Ca$_{2}$Pt$_{2}$In (C2/c), +1.5% isotropic strain within the (100) plane
functional: r²SCAN
lattice parameter a: 9.976 Å
lattice constant b: 5.770 Å
c lattice constant: 8.268 Å
mass density: 8.457 g/cc
mean nearest-neighbour (NN) spacing: 2.816 Å
smallest first-neighbour distance of calcium: 3.051 Å
experimental value: Ca2Pt2In (C2/c): a = 10.043, b = 5.689, c = 8.131 Å (X-ray powder and single-crystal diffraction, on the paper's own axes)

SiSe2 (P-3m1)
functional: HSE06+D3(BJ)
calculated min. direct gap: 1.780 eV

Sn$_{2}$WMoS$_{8}$ (P3m1), -1% uniaxial deformation along [1$\bar{1}$00]
functional: rev-vdW-DF2
remark: doubtful: the cells may differ in a second way, such as a distortion that only some of them made, so their differences needn't come from the stated change
volume per atom: 20.0 A^3/atom

B20 CoGe (P2$_{1}$3), +1.5% isotropic strain within the (111) plane
functional: optPBE-vdW
volume per atom: 12.9 A^3/atom

Sc$_{3}$Y$_{2}$Ga$_{2}$N$_{7}$ (R3m)
functional: HSE
calculated E$_{g}$: 1.38 eV

PdZrF$_{6}$ (R$\bar{3}$), at 4.5 gigapascals
functional: GGA-PBEsol
volume per atom: 13.0 A^3/atom

Cu$_{2}$GeTe$_{3}$ (Imm2), -0.5% uniaxial deformation along [001]
functional: r²SCAN
volume per atom: 26.8 A^3/atom

ZrTiC (R3m)
functional: r²SCAN
mass density: 5.401 g/cc
mean nearest-neighbour (NN) spacing: 2.176 Å
lattice parameter a: 6.424 Å
c lattice constant: 15.60 Å
average distance from the Zr site to its 3 nearest neighbors: 2.289 Å

MgZr$_{4}$N$_{5}$ (Immm)
functional: r²SCAN
density of electronic states g(E) within roughly 0.2 eV on either side of the Fermi level: 0.234 states/eV per atom
Hill shear modulus: 166.5 GPa
E$_{VRH}$: 405.8 GPa
Poisson's ratio (Hill): 0.218
polycrystalline longitudinal sound velocity: 8.447 km s⁻¹
isotropic aggregate V$_{S}$: 5.071 km s⁻¹

TaCu$_{5}$ (P$\bar{6}$2m), +3% uniaxial deformation along [0001]
functional: ADP (force field)
remark: doubtful: it relaxed to a cell whose proportions differ from the given one's by over 8%
volume per atom: 14.0 A^3/atom

ZrP$_{2}$O$_{6}$H$_{2}$ (P$\bar{3}$m1), at the lattice parameters of ZrP$_{2}$O$_{6}$F$_{2}$
functional: r²SCAN+D3(BJ)
calculated E$_{g}$: 4.91 eV

Pb$_{2}$CdSnS$_{4}$ (R$\bar{3}$m), at the lattice parameters of Pb$_{2}$CdSnSe$_{4}$
functional: GGA-PBEsol
stiffness matrix element C11: 50.43 GPa
stiffness matrix element C12: 43.93 GPa
stiffness matrix element C13: 24.64 GPa
stiffness matrix element C33: 68.95 GPa
stiffness matrix element C44: 3.99 GPa

Rh$_{4}$Cu$_{2}$In$_{2}$BC (I4/mmm), strained +6.75% in shear between [110] and [001]
functional: CHGNet 0.3.0 (machine-learned potential)
strain energy per atom: 2.632 meV per atom
τ$_{shear}$: 0.970 GPa

K$_{2}$TeBr$_{6}$ (I4/m)
functional: r²SCAN
calculated min. direct gap: 2.601 eV

La$_{9}$Co$_{2}$NiBi$_{3}$ (P$\bar{3}$m1)
functional: r²SCAN
lattice parameter a: 7.562 Å
c lattice constant: 9.276 Å
mass density: 7.424 g/cc
mean nearest-neighbour (NN) spacing: 2.881 Å
smallest first-neighbour distance of cobalt: 2.649 Å
distance from Co to its farthest first-shell neighbor: 2.665 Å

C$_{5}$FeO$_{5}$ (C2/c), -2% isotropic strain within the (001) plane
functional: HSE06+D3
distance from Fe to its farthest first-shell neighbor: 1.797 Å
strain along the (001) plane normal: 1.899 %

NiAl2 (C2/m), +0.75% biaxial strain in the (100) plane
functional: r²SCAN
volume per atom: 13.4 A^3/atom

MoH3F3 (R3m), at 12 GPa
functional: GW (G0W0 from PBE)
calculated min. direct gap: 5.158 eV

GaAl$_{4}$Sb$_{5}$ (I$\bar{4}$m2)
functional: mTASK
harmonic mean of the directional hole effective masses: 0.204 m_0

Rb$_{2}$AgYF$_{6}$ (Fm$\bar{3}$m)
functional: DD-r²SCANH
calculated E$_{g}$: 7.67 eV

Ru3ZnSi2 (P4/mmm), at 3 GPa
functional: MS-PBEl
calculated E$_{g}$: 0.00 eV

SnPb$_{2}$O$_{4}$ (Pmc2$_{1}$)
functional: HSEsol
calculated min. direct gap: 1.225 eV

ScWN$_{3}$ (C2/m)
functional: GGA-PBEsol
remark: doubtful: the gap is so narrow that the bands may be inverted
harmonic mean of the directional hole effective masses: 1.452 m_0

C$_{7}$H$_{4}$Br$_{2}$Se (P2$_{1}$/m)
functional: RS-DDH
calculated E$_{g}$: 2.24 eV